Computed values

compound & symmetry & case & experimental value & theory & remark & result \\
\hline
Sc$_{2}$GeN & No. 194 & - & - & MACE-MPA-0 (machine-learned potential) & - & volume per atom 15.5 Å³ per atom \\
AlKSe$_{2}$O$_{8}$ & No. 12 & - & - & PBEsol & without LO-TO splitting & highest Γ-point phonon frequency 955 cm-1 \\
ordered Ta$_{0.5}$Nb$_{0.5}$Mo$_{3}$ & No. 38 & - & - & PBEsol & - & θ$_{D}$ from elastic constants 434.2 K \\
ZnAg$_{2}$SiS$_{4}$ & No. 121 & - & - & PBEsol & doubtful & static dielectric constant κ 9.5 \\
Hf2ZrTi3N6 & C2/m & -0.8% uniaxial strain along [100] & - & r2SCAN & - & lattice parameter along the a axis 5.368 Å; lattice parameter b 9.388 Å; unit-cell parameter c 5.370 Å; density ρ 8.802 g/cm^3; nearest-neighbor distance averaged over all atoms 2.167 Å; minimum distance from Hf to its nearest neighbors 2.218 Å \\
Ca$_{4}$Cl$_{5}$F$_{3}$ & No. 6 & - & - & PBEsol & - & static dielectric constant κ 14.2 \\
caesium dichlorobromide & No. 166 & - & - & r2SCAN & - & theoretical minimum direct band gap 2.928 eV \\
ordered Ge$_{0.75}$Si$_{0.25}$ & No. 115 & under 4 GPa & - & LDA & doubtful: the gap is so narrow that the bands may be inverted & electron effective mass m* 0.11 m_e \\
Ba3SrTaNbO9 & P3m1 & - & - & r²SCAN+D3(BJ)-ATM & - & frequency of the highest optical mode at Γ in the computed cell 840.7 cm-1 \\
HfMg$_{2}$O$_{4}$ & No. 12 & - & - & RS-DDH & - & theoretical minimum direct band gap 6.647 eV \\
quicklime & - & ε$_{biax}$ = +1.6% in the (111) plane, all other strains zero & unstrained CaO (Fm-3m): electronic permittivity 3.27; unstrained CaO (lime, Fm-3m): refractive index 1.84 (average index) & N12 & - & average high-frequency dielectric constant 3.680; polarization-averaged long-wavelength refractive index 1.918; extraordinary minus ordinary refractive index -0.008 \\
Pt4Cd & R-3m & - & - & OFR2 & - & formation energy from the elements -0.07 eV/atom \\
CuPtLa$_{2}$ & No. 38 & - & - & LDA & - & mean density of states in a window of roughly ±0.2 eV centred on E$_{F}$ 0.950 states/eV per atom; average v$_{F}$ 3.571 10⁵ m/s \\
BeRb$_{2}$Cs$_{2}$AsP & No. 160 & biaxial ε$_{∥}$ = +2.25%, (0001) plane & - & r²SCAN+D3(BJ)-ATM & - & theoretical E$_{g}$ 1.10 eV \\
AlZr$_{2}$Sc & No. 123 & - & - & LDA & - & bulk modulus K 94 GPa \\
Ag2HfP2 & P-3m1 & - & - & PBEsol & - & mean density of states in a window of roughly ±0.2 eV centred on E$_{F}$ 0.110 states/eV per atom; modulus of rigidity (Hill average) 52.08 GPa; isotropic Young's modulus in the Voigt–Reuss–Hill (VRH) scheme 136.7 GPa; stiffness matrix element C11 193.9 GPa; stiffness matrix element C12 94.06 GPa; stiffness matrix element C13 91.64 GPa \\
Fe$_{2}$RuOsSr$_{2}$Si$_{4}$ & No. 21 & - & - & r2SCAN & not the ground state & density ρ 6.497 g/cm^3; nearest-neighbor distance averaged over all atoms 2.544 Å; lattice parameter along the a axis 5.705 Å; lattice parameter b 10.86 Å; unit-cell parameter c 5.700 Å; mean bond length between the Os site and its 4 nearest neighbours 2.384 Å \\
ZnCd$_{5}$SeS$_{3}$Te$_{2}$ & No. 8 & biaxial ε$_{∥}$ = -3%, (010) plane & - & PBEsol & without LO-TO splitting & highest Γ-point phonon frequency 306 cm-1 \\
ordered In$_{0.25}$Ga$_{0.5}$Al$_{0.25}$As & No. 25 & biaxial ε$_{∥}$ = +0.8%, (100) plane & - & HSE06 & - & theoretical E$_{g}$ 1.15 eV \\
ordered ZrTa$_{0.5}$Nb$_{0.5}$Ge & No. 71 & ε$_{biax}$ = +3% in the (001) plane, all other strains zero & - & r2SCAN & - & lowest ω$_{opt}$(Γ) (< 0 if imaginary) 108.1 cm-1 \\
PtLaI & No. 164 & ε$_{biax}$ = +2.25% in the (0001) plane, all other strains zero & - & rVV10 & - & ΔE vs. the undeformed cell 8.385 meV/atom; mean in-plane stress (negative in compression) 1.693 GPa \\
Cs$_{6}$OPo$_{2}$ & No. 164 & - & - & PBEsol & - & theoretical E$_{g}$ 1.48 eV \\
TlHCl$_{2}$ & No. 166 & - & - & r2SCAN & - & lowest ω$_{opt}$(Γ) (< 0 if imaginary) -36.54 cm-1; average high-frequency dielectric constant 2.682; polarization-averaged long-wavelength refractive index 1.638; extraordinary minus ordinary refractive index 0.093 \\
Pt$_{3}$Nb & No. 123 & - & Pt3Nb (P21/m): volume 15.35 Å³/atom (diffraction) & r2SCAN & - & volume per atom 15.8 Å³ per atom \\